PBEsol gives LiGaSSe (I212121) an average volume per atom of 21.3 Å^3/atom. HSE06+BSE gives wolframite-type MgWO4 (P2/c) (+1.12% shear strain between [100] and [010]) an electron–hole binding energy of the lowest direct excitonic state of 1.069 eV, a lowest bright exciton energy of 4.032 eV and a n_BSE(589 nm) of 2.194. In the lab, unstrained MgWO4 (P2/c) shows a refractive index of 2.167 (at 1064 nm, greatest principal value, prisms). r2SCAN predicts that YAl2Ge2 (P-3m1, No. 164) has a basal-plane ρ_e-ph at 300 K of 12.73 uOhm cm, a c-axis ρ_e-ph at 300 K of 119.4 uOhm cm, an EPC constant λ of 0.324 and a 300 K electron mean free path of 9.917 nm. WC predicts that Pd9CdIn2 (P-3m1, No. 164) has a N(E) within ~0.4 eV of E_F of 0.856 states/eV per atom. r2SCAN predicts that MnAu4 (I4/m, No. 87) has a frequency of the lowest Γ-point optical mode (negative values denote imaginary frequencies) of 58.37 cm⁻¹. HISS+SOC gives As4Se5 (P21/m) a calculated minimum vertical band gap of 2.081 eV. r2SCAN gives CaMg2Sb2 (P-3m1) a lattice parameter a of 4.662 angstrom, a length of lattice vector c of 7.577 angstrom, a theoretical density of 3.868 g cm⁻³, an average distance from each atom to its closest neighbor of 2.933 angstrom, a minimum first-shell coordination distance d_min of Ca of 3.276 angstrom and a longest Ca–X distance (X = first-shell neighbor) of 3.276 angstrom. In the lab, it shows a = 4.66, c = 7.58 Å (Al2CaSi2 type, X-ray diffraction) and a density of 3.95 g/cm³ (Al2CaSi2 type, direct density measurement). PET-OMat-S (machine-learned potential) predicts that ordered Ga1.5Al0.5NP (P3m1, No. 156) ([11-20] axis strained uniaxially by +1.5%) has a strain energy E_s of 1.480 meV per atom and an applied uniaxial stress (σ > 0 for tension) of 1.991 GPa. r²SCAN+rVV10+SOC gives SrLaAu2P2 (P-3m1, No. 164) (-3.6% strain along the [11-20] axis, no transverse cell relaxation) a calculated electronic band gap of 0.00 eV. HISS gives HfZrCdAg (P4mm) a calculated electronic band gap of 0.00 eV. BLYP gives SrZnC2O6 (R-3, No. 148) (-0.75% biaxial strain parallel to (10-10)) a calculated minimum vertical band gap of 4.455 eV. rev-vdW-DF2 predicts that rocksalt ZrC ([111] axis strained uniaxially by +2%) has an average volume per atom of 13.1 Å^3/atom. Experimentally, unstrained ZrC (Fm-3m) has a volume of 12.98 Å³/atom (298 K, diffraction).